Computed values

We ran r2SCAN+U on Mg4FeO5 [Cm] (remark: the magnetic order is undecided) and found that its net spin moment is 0.40 Bohr magnetons per atom. We ran r2SCAN+U on Ca2CoOsO6 [P21/c] and found that its net spin moment is 0.10 Bohr magnetons per atom. Experimentally, it has a saturation moment per atom of 0.177 μB (powder, 5 K, SQUID hysteresis loop to 5 T). When KSbF4 [P4/nmm, No. 129] is calculated with r2SCAN+rVV10, the net spin moment is 0.00 Bohr magnetons per atom. When rock-salt LaSe [Fm-3m] is calculated with PBE, the net spin moment is 0.00 Bohr magnetons per atom. We ran r2SCAN on ThMn2C2 [P-3m1, No. 164] and found that its net spin moment is 0.00 Bohr magnetons per atom. When orthorhombic strontium zirconium trioxide [Pnma, No. 62] is calculated with PBE, the net spin moment is 0.00 Bohr magnetons per atom. When Li4BaSrTe4 [P4/mmm, No. 123] is calculated with HSEsol, the net spin moment is 0.00 Bohr magnetons per atom. We ran r2SCAN+U on Mg2MnO3 [P2/c, No. 13] and found that its net spin moment is 0.00 Bohr magnetons per atom. When RbGaMo2O8 [P-3] is calculated with r2SCAN, the net spin moment is 0.00 Bohr magnetons per atom. When LaSb3F12 [P1, No. 1] is calculated with r2SCAN+D3, the net spin moment is 0.00 Bohr magnetons per atom. We ran r2SCAN on MoRu2Be20 [Fd-3m, No. 227] and found that its net spin moment is 0.00 Bohr magnetons per atom. We ran r2SCAN+U on LiCrMo2O8 [C2/m, No. 12] and found that its net spin moment is 0.00 Bohr magnetons per atom. We ran HSE06 on KPrO2 [R-3m, No. 166] (remark: 4f moments left out) and found that its net spin moment is 0.00 Bohr magnetons per atom. When KCaCrF6 [R3] is calculated with r2SCAN+U (remark: the magnetic order is undecided), the net spin moment is 0.00 Bohr magnetons per atom. We ran r2SCAN on octalithium silicate (Li8SiO6) [P63cm, No. 185] and found that its net spin moment is 0.00 Bohr magnetons per atom. When KAu(CN)2 [R-3, No. 148] is calculated with r2SCAN, the net spin moment is 0.00 Bohr magnetons per atom.